1. cubic tantalum nickel silicide (TaNiSi) (space group F-43m), -1% biaxial strain in the (001) plane: HISS near-Fermi-level density of states (DOS, window half-width ≈ 0.2 eV) 0.444 states/eV per atom, ⟨vF⟩ 5.702 10⁵ m/s, strain energy per atom 2.573 meV/atom, average in-plane stress (σxx + σyy)/2 (tensile > 0) -3.113 GPa
2. tetragonal Ti-Pd compound Ti3Pd2 (space group I4/mmm): r²SCAN calculated density 7.375 g/cm3, average nearest-neighbour interatomic distance 2.659 Å, length of lattice vector a 3.192 Å, c lattice constant 15.75 Å, mean radius of the first coordination shell around the titanium site 2.890 Å
3. Hg2Mg2Se3Te (space group P-4m2), +0.8% biaxial strain in the (100) plane: r2SCANh computed bandgap 1.01 eV
4. rhombohedral hafnium selenide (HfSe2) (space group R-3m), -1.5% biaxial strain in the (0001) plane: HSE06+D3 (remark: doubtful: two programs disagree under rev-vdW-DF2) computed bandgap 0.83 eV; vs experiment: unstrained HfSe2 (P-3m1): band gap = 1.1 eV
5. M-type LuTaO4 (space group C2/c): r²SCAN cell volume per atom 11.9 A^3/atom; vs experiment: LuTaO4 (P2/c): volume = 11.92 Å³/atom (diffraction)
6. Al6As5Sb (space group P-4m2), at 1 GPa: GFN1-xTB (tight binding) cell volume per atom 22.0 A^3/atom
7. wurtzite BeO (space group P63mc), +1% biaxial strain in the (10-10) plane: PET-MAD-S 1.6 (machine-learned potential) strain energy per atom 2.240 meV/atom, average in-plane stress (σxx + σyy)/2 (tensile > 0) 5.010 GPa
8. CoAlGe (space group P4/nmm): HSE06 magnetic moment per atom 0.23 μB per atom